Calculated properties

PdTl2Cl6(110) slab (space group No. 225), 13.7 Å thin film | MGGAC | electron affinity (EA) 6.17 eV
SrAgCu2Sb2 (space group No. 164), K incorporated on the Sr sublattice, sublattice concentration 1/4 | HSE | substitution energy E_sub 1.66 eV
Sr2SiGeH12 (space group No. 166) | HSE | cell volume per atom 10.1 Å^3/atom
ScInTe2 (space group No. 160), Sb incorporated on the Te sublattice (site 1 of 2), sublattice concentration 1/14 | HSE | substitution energy E_sub 1.37 eV
CoAsS (space group No. 198) | r²SCAN | lattice parameter a 5.557 Å [experimental value: a = 5.6 Å (cobaltite, cubic (NiSbS type))]
bcc Au | r²SCAN+SOC | near-Fermi-level density of states (DOS, window half-width ≈ 0.2 eV) 0.281 states/eV per atom | average electron speed at the Fermi level 14.03 10⁵ m/s
In4HgSe3(110) slab (space group No. 31), 12.0 Å thin film | r²SCAN | IP 4.37 eV
Cd2Al3InO8 (space group No. 166) | GGA-PBEsol | K_0 168 GPa
TaWN (space group No. 156) | GGA-PBEsol | calculated band-gap energy 0.00 eV
L12 CrPt3, Re incorporated on the Cr sublattice, sublattice concentration 1/8 | MACE-MPA-0 (machine-learned potential) | substitution energy E_sub 1.17 eV
Sr4Ir2CdIn3 (space group No. 8) | r²SCAN (remark: doubtful: the k-mesh, or the interpolation on it, may be too coarse) | lattice parameter a 12.02 Å | b-axis length 4.346 Å | c 12.09 Å
Zn5SSe4 (space group I-4) | DSH | calculated band-gap energy 3.07 eV [experimental value: ZnS0.2Se0.8 (P63mc): band gap = 2.84 eV (nanostructure, UV-vis absorption edge)]
HfNb2TiO8 (space group No. 6) | r²SCAN | near-Fermi-level density of states (DOS, window half-width ≈ 0.4 eV) 0.231 states/eV per atom
CdMn2Br6 (space group No. 162), ultrathin sheet, 1-layer slab | rVV10 | electron effective mass 1.66 m0
wolframite-type NiMoO4, Zr incorporated on the Ni sublattice, sublattice concentration 1/4 | r²SCAN (remark: not the ground state) | lattice parameter a 4.687 Å | b-axis length 5.644 Å | c 4.939 Å | average bond length at the dopant site (6 nearest neighbors) 2.095 Å | relative change in volume per atom 3.804 %
HfRuSi(010) slab (space group No. 62), 4.0 Å thin film | HSE | near-Fermi-level density of states (DOS, window half-width ≈ 0.2 eV) 0.711 states/eV per atom
VFeSb(11-20) slab (space group No. 194), 8.7 Å thin film | r²SCAN+rVV10 (remark: doubtful: it includes the strain energy of another functional's geometry) | surface energy per unit area 1.05 J m⁻²
BaCaPtAl (space group No. 160), La incorporated on the Ba sublattice, sublattice concentration 1/7 | MS1 (remark: doubtful: it includes the strain energy of another functional's geometry) | substitution energy E_sub -0.29 eV
Ba2LaO3, thin (001)-oriented layer, ~12 Å thick, indexed on the ordered crystal's axes, outermost Ba replaced by Sr | HSE | near-Fermi-level density of states (DOS, window half-width ≈ 0.2 eV) 0.273 states/eV per atom
TiNb3C3(11-20) slab (space group No. 160), 7.7 Å thin film | HSEsol (remark: doubtful: the k-mesh, or the interpolation on it, may be too coarse) | near-Fermi-level density of states (DOS, window half-width ≈ 0.2 eV) 0.421 states/eV per atom
Mg3Y3Ir2Al (space group No. 157) | r²SCAN | near-Fermi-level density of states (DOS, window half-width ≈ 0.4 eV) 0.575 states/eV per atom
YFe4Sn6(001) slab (space group No. 121), 9.4 Å thin film | GGA-PBEsol | net magnetic moment μ 0.56 μ_B/atom
MnCoO4 (space group C2/m), Fe substituting for Mn, 1 in 6 | r²SCAN | net spin magnetic moment per cell 23 μ_B | maximum local spin moment 2.667 μ_B
Ca3V2O8 (space group C2/m), Fe substituting for Ca (site 1 of 2), 1 in 12 | r²SCAN (remark: doubtful: the cell's symmetry or starting geometry may have kept it from a lower structure) | substitution energy E_sub 5.47 eV